Computed values

crystal	space group	case	theory	remark	result	measured
ordered CaS0.75Se0.25	No. 123	under 0.5 GPa	r²SCAN+D4	-	static dielectric constant ε0 10.8	-
FrGaS2	C2/c	-	DD-PBE0	-	computed band-gap energy 4.96 eV	-
ScZr2ZnN	P4/mmm	-	SG4	without LO-TO splitting	highest optical phonon frequency at Γ 604 1/cm	-
YHfCu4Al2	No. 187	-	GGA-PBEsol	-	stiffness matrix element C33 182.8 GPa; stiffness matrix element C44 55.50 GPa; Poisson's ratio (Hill) 0.279; polycrystalline longitudinal sound velocity 5.132 km/s; shear sound speed (polycrystalline) 2.842 km/s; θD from the mean sound velocity 376.0 K	-
Nb5Ir	No. 10	-	HSE12s	-	computed band-gap energy 0.00 eV	-
SrO	No. 194	-	evGW0@PBEsol	-	computed band-gap energy 4.64 eV	SrO (Fm-3m): band gap = 5.77 eV
SrNbNO2	No. 99	-	r²SCAN+D3(BJ)-ATM	-	static dielectric constant ε0 26.7	-
ScAl3C3	No. 194	-	SCAN	doubtful: it includes the strain energy of another functional's geometry	heat of formation -0.53 eV per atom	-
CsRb2InI6	No. 146	in the CsRb2YI6 lattice	GW (G₀W₀@HSE06)	-	computed band-gap energy 4.15 eV	-
BaSr3H4P4	No. 44	-	LDA	-	heat of formation -0.75 eV per atom	-
MgZn2Se3	No. 157	-	PET-OMAD-S+D3(BJ) (machine-learned potential)	-	minimum optical phonon frequency ω_min at the Γ point (imaginary modes negative) 44.62 1/cm; average κL at room temperature 7.499 W/m·K; κL (⊥ c, 300 K) 7.480 W/m·K; lattice thermal conductivity κL along c at room temperature 7.538 W/m·K; average lattice thermal conductivity of the isotopically pure crystal at room temperature 7.719 W/m·K	MgZn2Se3 (alloy, P63mc): thermal conductivity = 2.287 W/(m K) (295 K, photopyroelectric calorimetry)
AgTlS2	No. 115	-	r²SCAN	without LO-TO splitting	highest optical phonon frequency at Γ 258 1/cm	-
ordered In0.75Al0.25Sb	No. 215	-	GGA-PBEsol	-	minimum optical phonon frequency ω_min at the Γ point (imaginary modes negative) 35.74 1/cm; average κL at room temperature 10.87 W/m·K; average lattice thermal conductivity of the isotopically pure crystal at room temperature 10.93 W/m·K	-
Y2ZnSb	Amm2	-	r²SCAN-L	-	density of states N(E) averaged over approximately EF ± 0.2 eV 0.712 states/eV per atom; Fermi velocity averaged over the Fermi surface 3.257 10⁵ m/s	-
Mg2BeSTe2	Imm2	-	GGA-PBEsol	without LO-TO splitting	highest optical phonon frequency at Γ 459 1/cm	-
Hf2CN4	No. 164	uniaxially strained by -2% along [0001]	PET-OMat-S (machine-learned potential)	-	V/N 12.3 Å3/atom	-
Mg2Cd4S3Se3	No. 156	-	PET-MAD-S 1.6 (machine-learned potential)	-	K0 54 GPa	-
InGa2Al3Sb6	No. 156	under 2 GPa	HSE	-	V/N 29.1 Å3/atom	-
NaSnAlF6	No. 1	-	GGA-PBEsol	without LO-TO splitting	highest optical phonon frequency at Γ 590 1/cm	-
Cd5ZnSeS3Te2	No. 8	-3% (010) biaxial strain	GGA-PBEsol	without LO-TO splitting	highest optical phonon frequency at Γ 306 1/cm	-
MgAg2SiSe4	No. 82	in the MgAg2SiS4 lattice	HISS	-	computed band-gap energy 3.20 eV	-
Ag2CdSiSe4	I-42m	-1% uniaxial strain along [001]	B3LYP+SOC	-	computed band-gap energy 1.44 eV	-
Ca2SiO4	C2/c	-	GGA-PBEsol	-	static dielectric constant ε0 8.9	-
LuGaTe3	No. 36	-	HSE06+D3(BJ)	-	conduction-band effective mass 0.26 mₑ	-